crystal & space group & theory & remark & result & observed \\
\hline
6H-perovskite Ba$_3$ZnSb$_2$O$_9$ & - & revPBE & - & E$_{form}$ -1.9 eV/atom & - \\
A15 Cr$_3$Ir & - & optB86b-vdW & in its own antiferromagnetic order & net magnetization 0.0 μB per atom & - \\
Na2 O7 Ti3 & No. 11 & DFT-r2SCAN & - & crystal cohesive energy 6.02 eV/atom & - \\
CsCeCdSe3 & Cmcm & HSE06+D3 & - & lattice parameter a 4.341 angstrom; b 15.387 angstrom; c-axis length 11.298 angstrom & a = 4.388, b = 15.758, c = 11.424 Å (153 K, diffraction, on the paper's own axes) \\
V & No. 229 & rVV10 & - & net magnetization 0.0 μB per atom & - \\
Br2 Co1 & No. 164 & r²SCAN+U+rVV10 & - & isotropic shear modulus 13.6 GPa; aggregate Young's modulus 34.6 GPa; Poisson's ratio of a randomly oriented polycrystal 0.275; single-crystal elastic constant C11 74.3 GPa; single-crystal elastic constant C12 25.7 GPa; single-crystal elastic constant C13 9.4 GPa & - \\
theta-CuAl$_2$ & - & SCAN & - & E$_{form}$ -0.3 eV/atom & formation enthalpy = -9.75 kcal/mol, or -0.141 eV/atom (298 K) \\
In3 Pd2 & No. 164 & optB86b-vdW & - & volume per atom 20 Å3/atom & - \\
rock-salt YbS & - & vdW-DF-cx & without LO-TO splitting & top zone-centre optical mode 240 cm-1 & zone-centre TO phonon = 199 cm⁻¹ (IR) \\
B4 Nd1 & No. 127 & RPBE & - & volume per atom 11 Å3/atom & volume = 10.56 Å³/atom (diffraction) \\
wurtzite ZnO & P63mc & LAK & - & isotropic shear modulus 44.5 GPa; aggregate Young's modulus 121 GPa; Poisson's ratio of a randomly oriented polycrystal 0.363; single-crystal elastic constant C11 204 GPa; single-crystal elastic constant C12 120 GPa; single-crystal elastic constant C13 111 GPa & shear modulus = 45.55 GPa (wurtzite, single crystal, 293 K, Hill average from single-crystal constants, ultrasonic pulse), Young's modulus = 119 GPa (ceramic, 298 K, 0.5% porosity), Poisson's ratio = 0.358 (hexagonal, 293 K, polycrystal average from single-crystal data), C11 = 207 GPa (hexagonal, single crystal, 293 K, ultrasonic), C12 = 121 GPa (wurtzite), C13 = 101.3 GPa (hexagonal, single crystal, 293 K, ultrasonic) \\
D023 HfAl$_3$ & - & DFT (LDA) & - & E$_{form}$ -0.4 eV/atom & formation enthalpy = -0.3835 eV/atom (powder, 300 K, high-temperature direct drop calorimetry) \\